{"compound": "rhombohedral magnesium orthotellurate", "space_group": "R3, No. 146", "method": "r2SCAN", "net spin moment [Bohr magnetons per atom]": 0.00}
{"compound": "rhombohedral TlNdS₂", "space_group": "R3̄m, No. 166", "method": "r2SCAN+rVV10", "remark": "4f moments left out", "net spin moment [Bohr magnetons per atom]": 0.00}
{"compound": "tetragonal Sm₂Cu₂Tl", "space_group": "P4/mbm, No. 127", "system": "(201) surface plane", "method": "r2SCAN", "remark": "on (201)", "r²SCAN barrier height E_b for dissociative chemisorption of gaseous H₂O [eV]": 0.00}
{"compound": "calcite-type ScBO3", "space_group": "R-3c", "method": "a fit to the RPA's screening (on r2SCAN's bands)", "screening wave vector [Å⁻¹]": 1.48}
{"compound": "monoclinic Cu₂HgSnTe₃Se", "space_group": "Cm, No. 8", "method": "HSE06", "calculated E_gap [eV]": 0.30}
{"compound": "rhombohedral Pd₄Zn", "space_group": "R3̄m, No. 166", "system": "(011̄8) surface plane", "method": "r2SCAN+rVV10", "E_vac − E_F [eV]": 4.96}
{"compound": "zinc-blende ZnTe", "method": "HSEsol", "V/N [Å3/atom]": 28.0, "lab value": "volume = 28.08 Å³/atom (diffraction)"}
{"compound": "monoclinic Rb₂InGe₄As₇", "space_group": "Cm, No. 8", "method": "HSE06", "calculated lowest direct bandgap [eV]": 0.11, "calculated SOC-corrected band gap [eV]": 0.08}
{"compound": "monoclinic Gd₂W₄O₁₅", "space_group": "P2₁/c, No. 14", "method": "r2SCAN", "ρ [g/cc]": 6.24, "formation energy ΔE_cp relative to the most competing phases [meV/atom]": 24, "cohesive energy (E_coh) [eV atom⁻¹]": 6.64}
{"compound": "Hg3Al2Se6", "space_group": "C2", "method": "r2SCAN", "E_form [eV atom⁻¹]": -0.61}
{"compound": "orthorhombic CaLaAlO₄", "space_group": "Cmcm, No. 63", "method": "r2SCAN", "E_form [eV atom⁻¹]": -3.47}
{"compound": "CaBi2Ta2O9", "space_group": "Cmc21", "method": "r2SCAN+rVV10, without spin-orbit coupling, averaged at 300 K, over all directions", "direction-averaged hole mass [m_e]": 4.10}
{"compound": "monoclinic Gd₂ZrO₅", "space_group": "P2₁/c, No. 14", "system": "(211̄) surface plane", "method": "r2SCAN", "surface formation energy [J/m²]": 0.98}
{"compound": "cubic HfPd₃", "space_group": "Pm3̄m, No. 221", "method": "r2SCAN", "bulk modulus [GPa]": 197}
{"compound": "orthorhombic LiMnVO₄", "space_group": "Cmcm, No. 63", "method": "HSE06", "calculated lowest direct bandgap [eV]": 3.82, "ρ [g/cc]": 3.71, "formation energy ΔE_cp relative to the most competing phases [meV/atom]": -6}
{"compound": "orthorhombic Hf₃Fe₂Si₃", "space_group": "Cmcm, No. 63", "method": "r2SCAN", "net spin moment [Bohr magnetons per atom]": 0.00}